DFT results

* MnCuHg2 (P4/mmm): DFT (LDA) cell volume per atom 15.0 Å³/atom
* YbMg2Sb2 (P-3m1): PET-OMat-S (machine-learned potential) (remark: doubtful: it relaxed to a cell whose proportions differ from the given one's by over 8%) cell volume per atom 26.9 Å³/atom; vs measured: volume 28.24 Å³/atom (diffraction)
* As$_5$Nb$_6$P (C2): DFT-PBEsol cell volume per atom 16.9 Å³/atom
* D023 HfAl3 (I4/mmm), -1% uniaxial strain along [001]: DFT-PBEsol cell volume per atom 16.7 Å³/atom
* ordered Mg$_{0.75}$Zn$_{0.25}$O (Cm): SevenNet-l3i5 (machine-learned potential) cell volume per atom 12.3 Å³/atom
* ordered Ge$_{0.25}$Si$_{0.75}$O$_2$ (Cmmm): PET-OMat-S (machine-learned potential) cell volume per atom 8.5 Å³/atom
* C$_4$GeSi$_4$Sn (Imm2), +1% (001) biaxial strain: DFT-PBE cell volume per atom 13.3 Å³/atom
* PtTi2 (Fm-3m): MACE-MPA-0 (machine-learned potential) cell volume per atom 19.0 Å³/atom